Computed values

When NaBrF (space group I4/mmm) (at 4.5 GPa) is calculated with DFT-LDA, the directionally averaged hole effective mass (harmonic mean) is 0.857 m0.
When NiFe (space group Pm-3m) is calculated with revPBE, the atomic volume is 12.0 Å^3/atom. When NiFe (P4/mmm) is measured, the volume is 11.49 Å³/atom (diffraction).
We ran DFT-LDA on MnFeCo6 (space group P4/mmm) (-1.6% uniaxial deformation along [110]) and found that its net magnetic moment μ is 0.55 μB/atom.
When CaZn2P2 (space group P-3m1) (+0.75% biaxial strain in the (11-20) plane) is calculated with PBE+D3, the electron band mass is 0.33 m0.
When SnZnO2 (space group Cm) is calculated with PBE+D3(BJ), the enthalpy of formation is -1.32 eV/atom.
We ran DFT-LDA on SnMoS2Se2 (space group P3m1) and found that its density of states N(E) averaged over approximately EF ± 0.2 eV is 0.268 states/eV per atom.
We ran DFT (PBE) on L10 AuCu (space group P4/mmm) (-1% biaxial strain in the (001) plane) and found that its computed band-gap energy is 0.00 eV.
When zinc-blende AlP (space group F-43m) is calculated with PET-OMAD-S (machine-learned potential), the B0 is 83 GPa. Experimentally, it has a bulk modulus of 95 GPa.